Task: estimate the HSE06 result for CdHg₂Zn₂S₅ [Imm2, orthorhombic].
Answer: calculated Eg^dir 1.474 eV

Task: estimate the HSE12 result for Y2CoRh2Ge [C2/m].
Answer: calculated bandgap 0.00 eV

Task: estimate the DD-PBE0 result for Ag₂HgI₄ (silver mercuric iodide) [P4̄2m, tetragonal].
Answer: calculated bandgap 2.39 eV
In the lab, Ag2HgI4 (I-4) shows a band gap of 2.45 eV (nanostructure, diffuse reflectance).

Q: What does r2SCAN give for Na₂Ga₂O₂SSe [Pm, monoclinic] (remark: without LO-TO splitting)?
A: The highest-frequency Γ mode without LO–TO splitting is 709 1/cm.

Q: What does r2SCAN+D3(BJ) give for RbKAlF₅ [Pmmm, orthorhombic]?
A: The CBM effective mass is 0.63 m₀.

Task: estimate the PBEsol result for ZrTiN₂O [C2/m, monoclinic].
Answer: cell volume per atom 12.0 A^3/atom

Q: What does r2SCAN+rVV10 give for CaSnSeO₆ [P312, trigonal]?
A: The harmonic mean of the directional hole effective masses is 3.820 m₀.

Task: estimate the optPBE-vdW result for Hf₂Mn₃Ir [R3̄m, rhombohedral] (-1% biaxial strain in the (11-20) plane) (remark: not the ground state).
Answer: average DOS within approximately ±0.2 eV of the Fermi level 0.991 states/eV per atom, spin polarisation near the Fermi level 14.29 % and maximum site-projected spin moment 1.635 μ_B

Task: estimate the PBEsol result for Ag2GeS2Te [Cmc21].
Answer: bulk elastic modulus 57 GPa

Q: What does MACE-MPA-0+D3(BJ) (machine-learned potential) give for K₂Ca₂PAs [P4mm, tetragonal]?
A: The heat of formation is -0.86 eV/atom.

Task: estimate the LDA result for NbPd [P4/mmm, tetragonal].
Answer: calculated bandgap 0.00 eV

Task: estimate the HSE06 result for YWN₃ [Pm, monoclinic].
Answer: calculated Eg^dir 1.598 eV and harmonic mean of the directional hole effective masses 0.451 m₀

Task: estimate the TPSS result for Sc₃Sb₂S [Immm, orthorhombic].
Answer: average DOS within approximately ±0.2 eV of the Fermi level 0.373 states/eV per atom

Q: What does PBEsol give for Ra₂LaBiO₆ [C2/m, monoclinic]?
A: The static dielectric constant κ is 26.4.

Task: estimate the LDA result for PdPtSi [F4̄3m, cubic].
Answer: bulk elastic modulus 223 GPa

Q: What does rVV10 give for SbNTe [P2₁/c, monoclinic] (+3% biaxial strain in the (001) plane)?
A: The a is 9.024 angstrom, the unit cell dimension b is 4.937 angstrom, the lattice parameter c is 9.781 angstrom, the density is 4.059 g/cc, the nearest-neighbor distance averaged over all atoms is 2.242 angstrom and the minimum first-shell distance around Te is 2.809 angstrom.

Q: What does LDA give for Cu₃AgCl₄ [I4̄2m, tetragonal] (+0.8% biaxial strain in the (001) plane) (remark: without LO-TO splitting)?
A: The highest-frequency Γ mode without LO–TO splitting is 265 1/cm.

Q: What does PBEsol+U give for NaZnCdGaO4 [I-4]?
A: The cell volume per atom is 13.3 A^3/atom.

Q: What does r2SCAN+D3(BJ) give for AgAlGeSe₂S₂ [C2, monoclinic]?
A: The CBM effective mass is 0.26 m₀.

Q: What does PBEsol give for La₂Sc₂Si₂N [I4/mmm, tetragonal]?
A: The elastic stiffness coefficient c33 is 152.9 GPa, the elastic stiffness coefficient c44 is 33.26 GPa, the Voigt-Reuss-Hill Poisson ratio ν_VRH is 0.247, the longitudinal acoustic velocity (polycrystalline average) is 5.610 km/s, the polycrystalline transverse sound velocity is 3.249 km/s and the Debye temperature from elastic constants is 388.3 K.

Q: What does r2SCAN+D3(BJ)-ATM give for CaMgHf₂O₆ [Imm2, orthorhombic]?
A: The calculated bandgap is 4.42 eV.

Task: estimate the PET-OMAD-S (machine-learned potential) result for K₃AlP₂ [Ibam, orthorhombic].
Answer: bulk elastic modulus 21 GPa

Q: What does HSEsol give for SbNbO₄ [Cmc2₁, orthorhombic] (-0.8% biaxial strain in the (001) plane)?
A: The calculated bandgap is 3.25 eV.
Experimentally, unstrained SbNbO4 (Pna21) has a band gap of 3.1 eV (powder, diffuse reflectance).

Q: What does PBEsol give for Li₂InYSe₄ [P2/m, monoclinic]?
A: The harmonic mean of the directional hole effective masses is 0.486 m₀, the G_Hill is 28.02 GPa, the Young's modulus E in the Hill approximation is 69.50 GPa, the Voigt-Reuss-Hill Poisson ratio ν_VRH is 0.240 and the longitudinal acoustic velocity (polycrystalline average) is 4.005 km/s.